MgHgS2 (space group P3m1), +2.25% [1-100] uniaxial strain by DFT-HSE06 => lowest zone-centre optic mode frequency (negative when imaginary) 25.66 cm-1
TaRuIrAl (space group Pmmm) by DFT-PBEsol => lowest zone-centre optic mode frequency (negative when imaginary) 87.84 cm-1
VN2S6 (space group R3), +0.75% biaxial strain in the (0001) plane by rVV10 => lowest zone-centre optic mode frequency (negative when imaginary) 107.7 cm-1
In4AsPSb2 (space group I-4) by DFT-r2SCAN => lowest zone-centre optic mode frequency (negative when imaginary) 48.32 cm-1
MoTa2NbC4 (space group P4/mmm) by DFT-PBEsol => lowest zone-centre optic mode frequency (negative when imaginary) 109.6 cm-1
ZrNb4 (space group C2/m), at the lattice parameters of TiNb4 by DFT-HSE06 => lowest zone-centre optic mode frequency (negative when imaginary) 49.79 cm-1
Ca2SnSe2S (space group Imm2), biaxially strained by +1.5% in the (001) plane by DFT-PBEsol => lowest zone-centre optic mode frequency (negative when imaginary) 49.91 cm-1, mean electronic dielectric constant ε_∞ 10.06, isotropically averaged refractive index n(λ → ∞) 3.172
MgInAlO4 (space group Imma) by MACE-MPA-0 (machine-learned potential) => lowest zone-centre optic mode frequency (negative when imaginary) 100.7 cm-1
SnGe (space group Imm2), +3.38% shear strain between [010] and [100] by SOGGA => lowest zone-centre optic mode frequency (negative when imaginary) 27.75 cm-1
AlB2PAs2 (space group Imm2), +1.2% [010] uniaxial strain by DFT-PBEsol => lowest zone-centre optic mode frequency (negative when imaginary) 141.3 cm-1, average κ_L at room temperature 92.43 W m-1 K-1, isotopically pure lattice thermal conductivity κ_pure at room temperature, averaged over x, y and z 93.27 W m-1 K-1
Sb2S2Se (space group R-3m), biaxially strained by -1.5% in the (0001) plane by r2SCAN+D3(BJ) => lowest zone-centre optic mode frequency (negative when imaginary) 55.83 cm-1
Ce2N2Te (space group P-3m1) by DFT-HSE06 => lowest zone-centre optic mode frequency (negative when imaginary) 100.2 cm-1
ZnTlAlSeTe3 (space group P1) by vdW-DF2 => lowest zone-centre optic mode frequency (negative when imaginary) 44.38 cm-1
NbCu (space group P2/m) by PET-OMat-S (machine-learned potential) => lowest zone-centre optic mode frequency (negative when imaginary) 41.81 cm-1
AgPdSn (space group Imm2) by DFT-PBEsol => lowest zone-centre optic mode frequency (negative when imaginary) 111.1 cm-1
Lu2MnCo2 (space group Immm), at the lattice parameters of Y2MnCo2 by DFT-PBEsol => lowest zone-centre optic mode frequency (negative when imaginary) 90.19 cm-1
V3S2 (space group I4/mmm), at 6 GPa by r2SCAN+D3(BJ) => lowest zone-centre optic mode frequency (negative when imaginary) 109.0 cm-1
B3PAsSb (space group P3m1), 4 GPa by PET-MAD-S 1.6 (machine-learned potential) => lowest zone-centre optic mode frequency (negative when imaginary) 100.4 cm-1, average κ_L at room temperature 216.7 W m-1 K-1, lattice thermal conductivity κ_⊥ (normal to c) at room temperature 268.9 W m-1 K-1, c-axis component of the lattice thermal conductivity tensor at room temperature 112.3 W m-1 K-1, isotopically pure lattice thermal conductivity κ_pure at room temperature, averaged over x, y and z 252.2 W m-1 K-1
KLaF4 (space group P4/mmm) by DFT-r2SCAN => lowest zone-centre optic mode frequency (negative when imaginary) 124.0 cm-1, average κ_L at room temperature 5.123 W m-1 K-1, lattice thermal conductivity κ_⊥ (normal to c) at room temperature 6.339 W m-1 K-1, c-axis component of the lattice thermal conductivity tensor at room temperature 2.690 W m-1 K-1, isotopically pure lattice thermal conductivity κ_pure at room temperature, averaged over x, y and z 5.128 W m-1 K-1
PdCuAl2 (space group P4/mmm) by PET-OMAD-S (machine-learned potential) => lowest zone-centre optic mode frequency (negative when imaginary) 82.43 cm-1
In3GaN2As2 (space group Amm2) by DFT-r2SCAN => lowest zone-centre optic mode frequency (negative when imaginary) 49.16 cm-1
A15 Fe (space group Pm-3n), -1.2% biaxial strain in the (001) plane by DFT-r2SCAN => lowest zone-centre optic mode frequency (negative when imaginary) 107.8 cm-1
Sr4Sb2O (space group I4mm), biaxially strained by -1.2% in the (001) plane by DFT-PBEsol => lowest zone-centre optic mode frequency (negative when imaginary) 66.71 cm-1
Cs2AsF5 (space group I4mm) by DFT-HSE06 => lowest zone-centre optic mode frequency (negative when imaginary) 46.57 cm-1
magnesium monoxide (MgO) (space group P42/mnm) by DFT-PBEsol => lowest zone-centre optic mode frequency (negative when imaginary) 103.2 cm-1, mean electronic dielectric constant ε_∞ 2.995, isotropically averaged refractive index n(λ → ∞) 1.731, birefringence (n_e − n_o) -0.017; vs measured: MgO (periclase, Fm-3m): refractive index = 1.74 (visible light); MgO (rocksalt, Fm-3m): electronic permittivity = 2.95 (single crystal, 295 K, infrared reflectance)
Rb3AuI2 (space group I4/mmm) by DFT-HSE06 => lowest zone-centre optic mode frequency (negative when imaginary) 19.40 cm-1
HfTaNbC3 (space group Imm2), uniaxial strain ∥ [100]: -1.5%, transverse dimensions constant by SevenNet-0 (machine-learned potential) => lowest zone-centre optic mode frequency (negative when imaginary) 89.10 cm-1
elemental fluorine (F) (space group I4/m), 1 GPa by HSE06+D3(BJ) => lowest zone-centre optic mode frequency (negative when imaginary) -55.51 cm-1
quaternary Heusler MnCoNiSn, biaxially strained by -1% in the (001) plane by DFT-PBEsol => lowest zone-centre optic mode frequency (negative when imaginary) 176.2 cm-1
Rb2KTeH (space group P4/mmm) by WC => lowest zone-centre optic mode frequency (negative when imaginary) 43.20 cm-1
In3GaP3As (space group Cm) by DFT-HSE06 => lowest zone-centre optic mode frequency (negative when imaginary) 53.80 cm-1
Ti2Ru3 (space group I4/mmm) by PET-OMat-S (machine-learned potential) => lowest zone-centre optic mode frequency (negative when imaginary) 47.51 cm-1